Simulation summary

DFT-LDA predicts that Ta2CrFe (space group Fm-3m) has a DOS near EF (about ±0.2 eV) of 0.544 states/eV per atom and an average electron speed at the Fermi level of 3.096 10⁵ m/s.
r²SCAN+SOC gives ScZrZnCd (space group I4/mmm) (fixed YZrZnCd cell) a DOS near EF (about ±0.2 eV) of 1.001 states/eV per atom.
BLYP predicts that Ru3Si (space group Fm-3m) (fixed Fe3Si cell) has a DOS near EF (about ±0.2 eV) of 1.389 states/eV per atom and an average electron speed at the Fermi level of 2.445 10⁵ m/s.
GGA-PBEsol predicts that Nb2Ti2CN3 (space group P2/m) (fixed Nb2Mo2CN3 cell) has a DOS near EF (about ±0.2 eV) of 0.481 states/eV per atom.
DFT-LDA predicts that Si3Ge2Sn (space group P3m1) (uniaxial [0001] strain of -2.4%, laterally clamped) has a DOS near EF (about ±0.2 eV) of 0.060 states/eV per atom.
GGA-PBEsol predicts that ordered Zr1.5Hf0.5N (space group Amm2) (fixed Zr3TiN2 cell) has a DOS near EF (about ±0.2 eV) of 0.504 states/eV per atom, a directionally averaged bare plasma frequency of 4.189 eV and a ⟨ρλ⟩ (orientational average) of 13.05 10⁻¹⁶ Ω m².
r²SCAN predicts that LaLuZrGa2 (space group I-4m2) (at 2 GPa) has a DOS near EF (about ±0.2 eV) of 0.963 states/eV per atom.
r²SCAN+SOC gives Ta2NbV2N5 (space group P3m1) a DOS near EF (about ±0.2 eV) of 0.058 states/eV per atom.
MS-PBEl gives Hf4ZnN2S (space group P-6m2) a DOS near EF (about ±0.2 eV) of 0.285 states/eV per atom.
LAK predicts that Ta2VMo3 (space group P4/mmm) has a DOS near EF (about ±0.2 eV) of 0.835 states/eV per atom.
PBEsol+U predicts that LuCo2Ge2 (space group I4/mmm) has a DOS near EF (about ±0.2 eV) of 0.604 states/eV per atom.
optB88-vdW gives Nb2Ru2CN (space group Imm2) a DOS near EF (about ±0.2 eV) of 0.777 states/eV per atom.
r²SCAN gives L10 VPt (+1.5% (100) biaxial strain) a DOS near EF (about ±0.2 eV) of 0.651 states/eV per atom, an average electron speed at the Fermi level of 4.768 10⁵ m/s, an E(ε) − E(0) of 11.71 meV/atom and a ⟨σ∥⟩ (tension positive) of 8.686 GPa.
r²SCAN predicts that Ca2IrCuN2 (space group Pmmm) has a DOS near EF (about ±0.2 eV) of 0.268 states/eV per atom.
rev-vdW-DF2 gives Cu7P (space group Fm-3m) a DOS near EF (about ±0.2 eV) of 0.313 states/eV per atom.
HSE gives Y2Au2In (space group Cmmm) a DOS near EF (about ±0.2 eV) of 0.464 states/eV per atom.
DFT-LDA predicts that BaCu2In (space group R-3m) has a DOS near EF (about ±0.2 eV) of 0.565 states/eV per atom and an average electron speed at the Fermi level of 5.353 10⁵ m/s.
rVV10 gives TiPt2S2Se4 (space group P3m1) a DOS near EF (about ±0.2 eV) of 0.261 states/eV per atom, a shear modulus (VRH average) of 25.08 GPa, a Hill-averaged Young's modulus of 63.41 GPa, a C11 of 135.3 GPa, a C12 of 44.03 GPa and a C13 of 26.76 GPa.
HSE06+D3(BJ) gives TiTaCSe2 (space group P3m1) a DOS near EF (about ±0.2 eV) of 0.268 states/eV per atom, a shear modulus (VRH average) of 62.92 GPa, a Hill-averaged Young's modulus of 154.2 GPa, a C11 of 288.0 GPa, a C12 of 63.74 GPa and a C13 of 23.73 GPa.
r²SCAN gives ordered Sn0.25Ge0.125Si0.625 (space group P3m1) (-1.6% (0001) biaxial strain) a DOS near EF (about ±0.2 eV) of 0.075 states/eV per atom, an E(ε) − E(0) of 6.851 meV/atom and a ⟨σ∥⟩ (tension positive) of -2.936 GPa.
Experimentally, CrPt3 (Pm-3m) has an ordered moment of 2.88 μB (for Cr, polarized neutron diffraction). v2-sregTM predicts that L12 CrPt3 has a DOS near EF (about ±0.2 eV) of 1.189 states/eV per atom, a spin polarization near the Fermi level of 51.83 % and a largest local spin magnetic moment μ_spin of 2.824 μB.
r²SCAN predicts that AuNiS2 (space group R-3m) has a DOS near EF (about ±0.2 eV) of 0.682 states/eV per atom, an average electron speed at the Fermi level of 3.424 10⁵ m/s, a shear modulus (VRH average) of 31.67 GPa, a Hill-averaged Young's modulus of 86.06 GPa, a C11 of 128.0 GPa and a C12 of 54.61 GPa.
BEEF-vdW gives ordered In0.5Al0.5P (space group Pmmn) a DOS near EF (about ±0.2 eV) of 0.479 states/eV per atom.
DFT-LDA predicts that Hf4ZnAlC2 (space group P-6m2) has a DOS near EF (about ±0.2 eV) of 0.567 states/eV per atom.
HSE predicts that IrPtAl2 (space group Cmme) has a DOS near EF (about ±0.2 eV) of 0.359 states/eV per atom.
HISS gives Rh2Cu3 (space group I4/mmm) (at 16 GPa) (remark: doubtful: it relaxed to a cell whose proportions differ from the given one's by over 8%) a DOS near EF (about ±0.2 eV) of 0.376 states/eV per atom, a spin polarization near the Fermi level of -34.32 % and a largest local spin magnetic moment μ_spin of 1.255 μB.
GGA-PBEsol predicts that TiV2Ru (space group F-43m) has a DOS near EF (about ±0.2 eV) of 1.124 states/eV per atom, an average electron speed at the Fermi level of 3.847 10⁵ m/s, a shear modulus (VRH average) of 65.98 GPa, a Hill-averaged Young's modulus of 179.5 GPa, a C11 of 345.9 GPa and a C12 of 148.8 GPa.
BEEF-vdW gives ZrIr2Pt (space group P4/mmm) a DOS near EF (about ±0.2 eV) of 0.520 states/eV per atom, an average electron speed at the Fermi level of 5.543 10⁵ m/s, a directionally averaged bare plasma frequency of 5.359 eV, a basal-plane Drude plasma energy ħω_p of 5.525 eV, a Drude plasma energy ħω_p along the c axis of 5.010 eV and a ⟨ρλ⟩ (orientational average) of 10.71 10⁻¹⁶ Ω m².
r²SCAN gives HfNi5 (space group Cmmm) (-3% (100) biaxial strain) (remark: doubtful: the average over energy may be far from the value at the Fermi level itself, and can even change the other way) a DOS near EF (about ±0.2 eV) of 0.938 states/eV per atom.
r²SCAN gives La2FeZnO6 (space group R-3) a DOS near EF (about ±0.2 eV) of 0.144 states/eV per atom, a spin polarization near the Fermi level of 100 % and a largest local spin magnetic moment μ_spin of 3.443 μB.
GGA-PBEsol predicts that NiAs-type SnCu (space group P63/mmc) (+1.2% (10-10) biaxial strain) has a DOS near EF (about ±0.2 eV) of 0.333 states/eV per atom, an average electron speed at the Fermi level of 11.46 10⁵ m/s, an E(ε) − E(0) of 2.323 meV/atom and a ⟨σ∥⟩ (tension positive) of 1.650 GPa.
HSE03+SOC predicts that BaZnGa2Al (space group I-4m2) (uniaxial [001] strain of +2%, laterally clamped) has a DOS near EF (about ±0.2 eV) of 0.283 states/eV per atom, an E(ε) − E(0) of 2.497 meV/atom and a uniaxial tensile stress (negative in compression) of 1.725 GPa.